Calculated properties

compound	symmetry	measured	theory	remark	result
Mn5(AsO4)3Cl	P6_3/m, no. 176	-	r²SCAN+U	-	maximum local magnetic moment 4.30 μ_B; saturation magnetization 0.00 T; magnetic energy difference ΔE = E_other − EFM (lowest-energy other order) -13 meV per magnetic atom
CeOs2RhB2	Cmmm	-	r2SCAN	the magnetic order is undecided	maximum local magnetic moment 0.46 μ_B; saturation magnetization 0.06 T; unsigned degree of spin polarisation at EF 50 %; magnetic energy difference ΔE = E_other − EFM (lowest-energy other order) 6 meV per magnetic atom
NiVO4	C2/m	-	r2SCAN	the magnetic order is undecided	maximum local magnetic moment 0.90 μ_B; saturation magnetization 0.18 T; magnetic energy difference ΔE = E_other − EFM (lowest-energy other order) 1 meV per magnetic atom
CaLuMn4Si4	P4/mmm, no. 123	-	r2SCAN	-	maximum local magnetic moment 3.25 μ_B; saturation magnetization 0.00 T; unsigned degree of spin polarisation at EF 0.00 %; magnetic energy difference ΔE = E_other − EFM (lowest-energy other order) -69 meV per magnetic atom
Cu3(PO4)2	P-1, no. 2	ordered moment = 0.68 μB (for Cu)	r²SCAN+U	-	maximum local magnetic moment 0.75 μ_B; saturation magnetization 0.00 T; magnetic energy difference ΔE = E_other − EFM (lowest-energy other order) -9 meV per magnetic atom
gamma-CoV2O6	-	saturation moment per atom = 0.3222 μB (powder, in a saturating field, 2 K, magnetisation isotherm); CoV2O6 (C2/m): ordered moment = 4.77 μB (for Co, 4 K, neutron powder diffraction)	r²SCAN+U	the magnetic order is undecided	maximum local magnetic moment 2.58 μ_B; saturation magnetization 0.35 T; magnetic energy difference ΔE = E_other − EFM (lowest-energy other order) 0.0 meV per magnetic atom
Sr2FePdO6	R-3, no. 148	-	r²SCAN+U	-	maximum local magnetic moment 3.76 μ_B; saturation magnetization 0.00 T; unsigned degree of spin polarisation at EF 0.00 %; magnetic energy difference ΔE = E_other − EFM (lowest-energy other order) -45 meV per magnetic atom
CaLaMnSbO6	Pc	-	r2SCAN	-	maximum local magnetic moment 4.13 μ_B; saturation magnetization 0.00 T; magnetic energy difference ΔE = E_other − EFM (lowest-energy other order) -20 meV per magnetic atom
GdVB4	Pbam, no. 55	-	r2SCAN	the magnetic order is undecided	maximum local magnetic moment 6.96 μ_B; saturation magnetization 1.32 T; unsigned degree of spin polarisation at EF 27 %; magnetic energy difference ΔE = E_other − EFM (lowest-energy other order) 1 meV per magnetic atom
MgFe2	Fd-3m, no. 227	-	r2SCAN	-	maximum local magnetic moment 2.73 μ_B; saturation magnetization 1.34 T; unsigned degree of spin polarisation at EF 59 %; magnetic energy difference ΔE = E_other − EFM (lowest-energy other order) 40 meV per magnetic atom
Cu2Ti3V(PO4)6	P1, no. 1	-	r²SCANh	the magnetic order is undecided	maximum local magnetic moment 1.44 μ_B; saturation magnetization 0.03 T
Co4Ru3	I4/mmm, no. 139	-	r2SCAN	the magnetic order is undecided	maximum local magnetic moment 2.00 μ_B; saturation magnetization 0.00 T; unsigned degree of spin polarisation at EF 0.00 %; magnetic energy difference ΔE = E_other − EFM (lowest-energy other order) -3 meV per magnetic atom
Fe2Rh5Ge	P4/mmm, no. 123	-	r2SCAN	-	maximum local magnetic moment 3.41 μ_B; saturation magnetization 0.81 T; unsigned degree of spin polarisation at EF 6 %; magnetic energy difference ΔE = E_other − EFM (lowest-energy other order) 15 meV per magnetic atom
KFe2As2	I4/mmm	-	r2SCAN	-	maximum local magnetic moment 2.94 μ_B; saturation magnetization 0.00 T
Cs2NaCrF6	R-3m	-	r²SCAN+U	the magnetic order is undecided	maximum local magnetic moment 2.42 μ_B; saturation magnetization 0.21 T; magnetic energy difference ΔE = E_other − EFM (lowest-energy other order) 0.0 meV per magnetic atom
Fe2(PO4)Cl	C2/c	-	r²SCAN+U	the magnetic order is undecided	maximum local magnetic moment 3.44 μ_B; saturation magnetization 0.21 T; magnetic energy difference ΔE = E_other − EFM (lowest-energy other order) -13 meV per magnetic atom